| formula | symmetry | system | method | result | experiment |
|---|---|---|---|---|---|
| Ta₂Ag₉Ni | I4/mmm, tetragonal | I4/mmm configuration, 56% heteroatomic pairs | GGA-PBEsol | ΔH_f 0.29 eV atom⁻¹ | - |
| wolframite-type ZnWO₄ | - | - | GGA-PBEsol | volume 11.0 Å3/atom | volume 11.07 Å³/atom (293 K, diffraction) |
| SrYMg4Pd2 | Amm2 | - | GGA-PBEsol | density of electronic states g(E) within roughly 0.2 eV on either side of the Fermi level 0.590 states/eV per atom | - |
| Fe₆InGe | P4/mmm, tetragonal | - | GGA-PBEsol | volume 12.4 Å3/atom | - |
| SiP2O6F2 | P-3 | +1.5% biaxial strain in the (0001) plane | HLE16 | effective mass of electrons 0.90 m0 | - |
| Ir4HgAl3 | P4/mmm | - | SCAN+rVV10 | volume 14.0 Å3/atom | - |
| InGa3BAs5 | R3m | at 4 GPa | GFN1-xTB (tight binding) | volume 20.9 Å3/atom | - |
| Pt₂In₃ | P-3m1, trigonal | - | vdW-DF2 | density of electronic states g(E) within roughly 0.2 eV on either side of the Fermi level 0.353 states/eV per atom | - |